Computed values

With r2SCAN, we obtain for Cu2 In1 Na1 Se4 Ti1 (P4̄2m) (at the lattice parameters of Cu₂AgInTiSe₄) a calculated electronic band gap of 1.22 eV. Calculations on Hf1 O6 Sr1 Ti2 (P4/mmm) (at a pressure of 6 GPa) with r2SCAN yield a calculated electronic band gap of 0.00 eV. Calculations on N4 Sc2 Ta1 Zr1 (P2/m) with r2SCAN yield a calculated electronic band gap of 0.00 eV. With HSE12s, we obtain for hcp Ru (P63/mmc) a calculated electronic band gap of 0.00 eV. In the lab, it shows a band gap of 0 eV (hexagonal, a metal, no gap). With evGW@r2SCAN, we obtain for NaBiCl6 (R-3m) a calculated electronic band gap of 3.77 eV. Calculations on In7 Te1 (Fm3̄m) ([111] axis strained uniaxially by +1.6%) with HSE12s+SOC yield a calculated electronic band gap of 0.00 eV. With HSE06+D3(BJ), we obtain for S4 Se2 Ta1 W2 (P3m1) (+2.25% biaxial strain parallel to (0001), zero out-of-plane strain) a calculated electronic band gap of 0.00 eV. With PBEsol, we obtain for Br1 Cl5 K2 V1 (I4mm) (at the lattice parameters of Tl₂VCl₅Br) a calculated electronic band gap of 0.00 eV. Calculations on Fe1 Sc4 Zn1 (P4/mmm) (at the lattice parameters of Ti₄FeZn) with HSE06 yield a calculated electronic band gap of 0.00 eV. With rev-vdW-DF2, we obtain for F6 Ir1 N1 O2 (Cmmm) a calculated electronic band gap of 0.00 eV. With PBEsol, we obtain for Cl1 F5 K3 Rh1 (Cm) a calculated electronic band gap of 1.93 eV. With AK13, we obtain for C₁₇H₂₂B₁₀ (P1̄) (at a pressure of 1.5 GPa) a calculated electronic band gap of 2.06 eV. Calculations on nitrogen (R3̄c) with r2SCAN+D4 yield a calculated electronic band gap of 7.73 eV. Experimentally, N2 (Pa-3) has an optical gap of 8.5 eV (film, 6 K, VUV absorption). Calculations on S1 Se7 Sn2 Ta2 (P3m1) with HSE06+D3(BJ) yield a calculated electronic band gap of 0.00 eV. With r2SCAN, we obtain for Mn6 S1 Se1 Te4 (P3m1) a calculated electronic band gap of 0.53 eV. With optPBE-vdW, we obtain for Cd2 Hg5 S4 Se3 (R3m) a calculated electronic band gap of 0.00 eV. With GW (G₀W₀@HSE06), we obtain for La3 Li3 Sb4 (I4̄3d) a calculated electronic band gap of 0.56 eV. Calculations on Cu2 P2 Th1 (P3̄m1) with HSE06 yield a calculated electronic band gap of 0.42 eV. Calculations on S7 Se1 Sn3 Ti1 (R3m) with MVS yield a calculated electronic band gap of 1.05 eV. With optB86b-vdW, we obtain for Ga1 Mg2 O6 Pt1 (R3) a calculated electronic band gap of 0.00 eV. With TASK, we obtain for Ag2 Al1 Cl6 Na1 (R3) (+1.6% biaxial strain parallel to (101̄0)) a calculated electronic band gap of 4.67 eV. With HSE06, we obtain for V2OH2F2 (C2/c) (+2.4% shear strain between [010] and [001]) a calculated electronic band gap of 2.78 eV. Calculations on Fe2 Mn2 Ni3 (R3m) with r2SCAN yield a calculated electronic band gap of 0.00 eV. With rMS-RPBEl, we obtain for manganese(II) telluride (P4₂/mnm) (remark: not the ground state) a calculated electronic band gap of 0.54 eV. Experimentally, MnTe (B8, P63/mmc) has an optical gap of 1.3 eV.